Simulation summary

## TaPt (space group P4/nmm, #129)
optB88-vdW results
average volume per atom: 17 Å^3/atom

## silver carbonate (space group P21/m, #11), at a pressure of 5 GPa
DFT (PBEsol) results
average volume per atom: 11 Å^3/atom
experiment: Ag2CO3 (P21/m) at ambient pressure: volume = 12.57 Å³/atom (diffraction)